Simulation summary

Cu3Ti-type Cu3Sn was studied in PBEsol, where its bulk modulus B equals 129 GPa. Experiment gives it a bulk modulus of 113.8 GPa (ultrasonic pulse-echo).
HfTaNb2C4 (C2/m) was studied in MACE-MPA-0 (machine-learned potential), where its bulk modulus B equals 329 GPa.
Within PET-OMat-S (machine-learned potential), ZrCr2N3 (P-3m1) is found to have a bulk modulus B of 182 GPa.
Within PET-OMat-S (machine-learned potential), InGa2AlSb4 (Pm) is found to have a bulk modulus B of 43 GPa.
Within LDA, SnGeTe2 (P4/mmm) is found to have a bulk modulus B of 55 GPa.
Cd2Zn2S3Se (P3m1) was studied in PET-OMat-S (machine-learned potential), where its bulk modulus B equals 55 GPa.
L12 PdCo3 was studied in PBEsol, where its bulk modulus B equals 220 GPa.
HfWC (P3m1) was studied in PET-OMAD-S (machine-learned potential), where its bulk modulus B equals 222 GPa.
Ag9InGeBi (P3m1) was studied in PET-OMAD-S (machine-learned potential), where its bulk modulus B equals 90 GPa.
Within SevenNet-l3i5+D3(BJ) (machine-learned potential), MgHgZnTe3 (C2221) is found to have a bulk modulus B of 41 GPa.
Within MACE-MPA-0+D3(BJ) (machine-learned potential), TiVO4 (P21/m) is found to have a bulk modulus B of 63 GPa.
HfPtSi (F-43m) was studied in LDA, where its bulk modulus B equals 185 GPa.
Zn2SiGeAs4 (Pc) was studied in MACE-MPA-0 (machine-learned potential), where its bulk modulus B equals 70 GPa.
Within PBE, body-centered cubic Nb is found to have a bulk modulus B of 170 GPa. Experimentally, Nb (Im-3m) has a bulk modulus of 174.9 GPa (polycrystal, ultrasonic interferometry).
Within PBE+D3(BJ), In4SeS3 (P1) is found to have a bulk modulus B of 35 GPa.
WZ InAs was studied in PBEsol, where its bulk modulus B equals 57 GPa. Experiment gives InAs (zincblende, F-43m) a bulk modulus of 57.9 GPa.
Within MACE-MPA-0 (machine-learned potential), Be3MnCoZn3 (P-4m2) is found to have a bulk modulus B of 137 GPa.
Within SevenNet-l3i5 (machine-learned potential), Li2SiO3 (Cmc21) is found to have a bulk modulus B of 73 GPa.
BaSrGe2O6 (P4/mmm) was studied in PBE, where its bulk modulus B equals 147 GPa.
rocksalt NbC was studied in r2SCAN, where its bulk modulus B equals 312 GPa. In experiments on it, the bulk modulus is 296 GPa.
Na2S (P63/mmc) was studied in PBE+D4, where its bulk modulus B equals 30 GPa. Experimentally, Na2S (antifluorite, Fm-3m) has a bulk modulus of 49.4 GPa (isothermal, literature value used as model input).
Within r2SCAN, ScAuO2 (R-3m) (10 GPa) is found to have a bulk modulus B of 192 GPa.
Within CHGNet 0.3.0 (machine-learned potential), HfN (Fm-3m) (with the lattice vectors of TiN) is found to have a bulk modulus B of 695 GPa. As measured, unstrained HfN (rock salt, Fm-3m) has a bulk modulus of 306 GPa.
rocksalt GaN (Fm-3m) was studied in PET-OMAD-S (machine-learned potential), where its bulk modulus B equals 247 GPa. In the lab, it shows a bulk modulus of 208 GPa (rock salt, high-pressure phase, bulk sample, high-pressure X-ray diffraction).
PbSiO3 (Pm-3m) was studied in LDA, where its bulk modulus B equals 236 GPa. In experiments on PbSiO3 (P2/c), the bulk modulus is 52 GPa (synchrotron X-ray diffraction in a diamond anvil cell with helium).
Within LDA, Ge4TeSe3 (R3m) is found to have a bulk modulus B of 50 GPa. Measurements on Ge4TeSe3 (alloy, P63mc) find a bulk modulus of 20 GPa (synchrotron powder XRD in a diamond anvil cell).
Within LDA, PbTe (Fm-3m) is found to have a bulk modulus B of 49 GPa. Measurements on PbTe (Fm-3m) find a bulk modulus of 42.6 GPa (single crystal, 200 K, from single-crystal elastic constants).
Within MACE-MPA-0 (machine-learned potential), LaAlTa2O8 (C2) is found to have a bulk modulus B of 91 GPa.
Within GFN1-xTB (tight binding), TaMo3S8 (P-6m2) is found to have a bulk modulus B of 56 GPa.
EuCdZnP2 (P3m1) was studied in MACE-MPA-0 (machine-learned potential), where its bulk modulus B equals 62 GPa.
Co (Fm-3m) was studied in MEAM (force field), where its bulk modulus B equals 195 GPa. Experimentally, it has a bulk modulus of 187 GPa (fcc).
Within optB88-vdW, ReSTe (R3m) is found to have a bulk modulus B of 46 GPa.